{"formula": "Ge3Si3C2", "sg": "Pmm2, orthorhombic", "xc": "SevenNet-0 (machine-learned potential)", "remark": "doubtful: it relaxed to a cell whose proportions differ from the given one's by over 8%", "lowest optical phonon at the zone centre (negative if imaginary) [cm⁻¹]": 88.07}
{"formula": "TaPt", "sg": "Cmcm, orthorhombic", "case": "-1.5% equibiaxial strain in (010)", "xc": "r2SCAN", "lowest optical phonon at the zone centre (negative if imaginary) [cm⁻¹]": 88.90}
{"formula": "TaVIr6Al4", "sg": "I4/mmm", "case": "+2.4% uniaxial strain along [001]", "xc": "HSE06", "lowest optical phonon at the zone centre (negative if imaginary) [cm⁻¹]": 83.00}
{"formula": "double perovskite MgLa2GeO6", "xc": "PBE0", "lowest optical phonon at the zone centre (negative if imaginary) [cm⁻¹]": 36.65}
{"formula": "PbTa2O6", "sg": "P4/mmm, tetragonal", "case": "+1.5% uniaxial deformation along [001]", "xc": "r2SCAN", "lowest optical phonon at the zone centre (negative if imaginary) [cm⁻¹]": -55.58, "mean electronic relative permittivity": 5.489, "long-wavelength refractive index (mean over directions)": 2.343, "birefringence (extraordinary less ordinary index)": -0.074}
{"formula": "Cs2RbTlCl4", "sg": "I4/mmm, tetragonal", "case": "+1% uniaxial deformation along [001]", "xc": "PBEsol", "lowest optical phonon at the zone centre (negative if imaginary) [cm⁻¹]": -50.99}
{"formula": "AsNS2F6", "sg": "C2/m, monoclinic", "case": "external pressure of 1.5 GPa", "xc": "PET-OMat-S+D3(BJ) (machine-learned potential)", "lowest optical phonon at the zone centre (negative if imaginary) [cm⁻¹]": 63.87}
{"formula": "K2HgSnSe4", "sg": "I-42m, tetragonal", "case": "-3% equibiaxial strain in (001)", "xc": "PET-MAD-S 1.6 (machine-learned potential)", "lowest optical phonon at the zone centre (negative if imaginary) [cm⁻¹]": 37.51}
{"formula": "GaSb4P2As3", "sg": "Imm2, orthorhombic", "xc": "r2SCAN", "lowest optical phonon at the zone centre (negative if imaginary) [cm⁻¹]": -36.55}
{"formula": "K6Zn3O", "sg": "C2/m, monoclinic", "xc": "PBEsol", "lowest optical phonon at the zone centre (negative if imaginary) [cm⁻¹]": 18.67}
{"formula": "TiTaAl4", "sg": "Amm2, orthorhombic", "xc": "SevenNet-l3i5 (machine-learned potential)", "lowest optical phonon at the zone centre (negative if imaginary) [cm⁻¹]": 137.6}
{"formula": "Ag2CaSrCl6", "sg": "R3, rhombohedral", "xc": "MACE-MPA-0 (machine-learned potential)", "lowest optical phonon at the zone centre (negative if imaginary) [cm⁻¹]": 37.62}
{"formula": "LaFeF6", "sg": "Fm-3m, cubic", "case": "-0.8% equibiaxial strain in (110)", "xc": "PBEsol", "lowest optical phonon at the zone centre (negative if imaginary) [cm⁻¹]": -37.58}
{"formula": "CdZn4S5", "sg": "R3m, rhombohedral", "case": "at the lattice parameters of CdZn4Se5", "xc": "PBEsol", "lowest optical phonon at the zone centre (negative if imaginary) [cm⁻¹]": 42.08}
{"formula": "chalcostibite CuSbS2", "case": "external pressure of 2 GPa", "xc": "r2SCAN", "lowest optical phonon at the zone centre (negative if imaginary) [cm⁻¹]": 32.50, "mean lattice thermal conductivity at 300 K [W/(m K)]": 3.699, "mean lattice thermal conductivity at 300 K with a single isotope of each element [W/(m K)]": 3.712, "observed": "CuSbS2 (Pnma) at ambient pressure: thermal conductivity 1.5 W/(m K) (300 K)"}
{"formula": "In2Sb2S3Se3", "sg": "R3m, rhombohedral", "case": "(0001)-plane biaxial strain: +2%, cell clamped out of plane", "xc": "PET-OMat-S+D3(BJ) (machine-learned potential)", "lowest optical phonon at the zone centre (negative if imaginary) [cm⁻¹]": 20.75}